Simulation summary

At the mBEEF level, orthorhombic La2Mn4RhB4 [Fmmm, No. 69] shows a net magnetization of 0.65 Bohr magnetons per atom.
At the r²SCAN level, KGeVCl6 [C2] (spins up-down-up-down) shows a net magnetization of 0.00 Bohr magnetons per atom.
At the rSCAN level, monoclinic V3SnO8 [P2, No. 3] (+2.25% equibiaxial strain in (100)) shows a net magnetization of 0.25 Bohr magnetons per atom.
According to r2SCAN-L, cubic TiMn2Ga [Fm-3m, No. 225] (with the lattice vectors of TiRu2Ga) (remark: doubtful) has a net magnetization of 0.79 Bohr magnetons per atom.
According to HSE06, orthorhombic PtCo3 [Imm2, No. 44] has a net magnetization of 1.59 Bohr magnetons per atom.
According to HISS, tetragonal GdCoPb5 [P4/mmm, No. 123] (-1% equibiaxial strain in (001)) has a net magnetization of 1.28 Bohr magnetons per atom.
According to HSE06, tetragonal MgAg2MoSe4 [I-4, No. 82] (remark: not the ground state) has a net magnetization of 0.25 Bohr magnetons per atom.
At the PBEsol+SOC level, tetragonal Y4Co3Pt [P4/mmm, No. 123] shows a net magnetization of 0.15 Bohr magnetons per atom.
According to r²SCAN, tetragonal Fe5Pb [P4/mmm, No. 123] has a net magnetization of 2.31 Bohr magnetons per atom.
According to HSE06, tetragonal Cr2NiPt5 [I4/mmm, No. 139] has a net magnetization of 1.09 Bohr magnetons per atom.
At the rVV10 level, monoclinic molybdenum tetrabromide (MoBr4) [C2/m, No. 12] (uniaxial strain ∥ [001]: +1.6%) shows a net magnetization of 0.20 Bohr magnetons per atom.
According to OFR2, tetragonal Sr3Cu2Fe2O5S2 [I4/mmm, No. 139] has a net magnetization of 0.60 Bohr magnetons per atom.
At the r2SCAN+rVV10 level, CoNi4Au3 [Cmmm] shows a net magnetization of 0.58 Bohr magnetons per atom.
According to vdW-DF2, monoclinic PdNi5 [C2/m, No. 12] has a net magnetization of 0.55 Bohr magnetons per atom.
According to TASK, A-gadolinium oxide has a net magnetization of 2.80 Bohr magnetons per atom.
At the PBEsol+SOC level, cubic Mn2OsSi [F-43m, No. 216] (with the lattice vectors of Mn2FeSi) shows a net magnetization of 0.50 Bohr magnetons per atom.
According to PBEsol, NiBi2O6 [P42/mnm] (spins ferromagnetic) has a net magnetization of 0.11 Bohr magnetons per atom.
According to BEEF-vdW, Fe7Ni3 [C2/m] has a net magnetization of 1.90 Bohr magnetons per atom. When Fe0.7Ni0.3 (alloy, fcc, Fm-3m) is measured, the saturation moment per atom is 1.16 μB (powder, 5 K, 5 μm single-crystal particles, magnetization curve extrapolation).
At the MVS level, cubic Lu2Ru2O7 [Fd-3m, No. 227] shows a net magnetization of 0.36 Bohr magnetons per atom.
At the WC level, orthorhombic Fe3Pd [Immm, No. 71] shows a net magnetization of 2.14 Bohr magnetons per atom.
According to WC, L10 NiPt [P4/mmm] (+2.4% biaxial strain in the (100) plane, other dimensions held) has a net magnetization of 0.50 Bohr magnetons per atom. Measurements on unstrained Ni0.5Pt0.5 (alloy, Fm-3m) find a saturation moment per atom of 0.22 μB (average moment per atom).
At the PBEsol level, rhombohedral SbNiF6 [R-3, No. 148] (at a pressure of 1.5 GPa) shows a net magnetization of 0.15 Bohr magnetons per atom.
At the PBEsol+SOC level, UAgSi [P63/mmc] shows a net magnetization of 0.64 Bohr magnetons per atom.
At the r²SCAN level, orthorhombic Rh6CoPt [Cmmm, No. 65] shows a net magnetization of 0.45 Bohr magnetons per atom.
At the r²SCAN level, orthorhombic CoFe5 [Amm2, No. 38] shows a net magnetization of 2.40 Bohr magnetons per atom.
At the r2SCAN+rVV10 level, rhombohedral CrMo2C2 [R-3m, No. 166] shows a net magnetization of 0.40 Bohr magnetons per atom.
At the MS2 level, Ti2Pt6B [Fm-3m] shows a net magnetization of 0.29 Bohr magnetons per atom.
At the r²SCAN level, hexagonal Cr4AlN3 [P6_3/mmc, No. 194] shows a net magnetization of 1.30 Bohr magnetons per atom.
At the PBEsol level, MnFeIr2Co2Ga2 [P-4m2] shows a net magnetization of 1.13 Bohr magnetons per atom.
According to HSE06, tetragonal NpRh2Ge2 [I4/mmm, No. 139] (uniaxial strain ∥ [001]: +3%) has a net magnetization of 0.85 Bohr magnetons per atom.
At the LDA level, orthorhombic iron platinum (FePt) [Pmma, No. 51] shows a net magnetization of 0.00 Bohr magnetons per atom. In the lab, FePt (P4/mmm) shows a saturation moment per atom of 1.7 μB (magnetization).
According to PBEsol, Ta8NiC4S8 [R-3m] has a net magnetization of 0.03 Bohr magnetons per atom.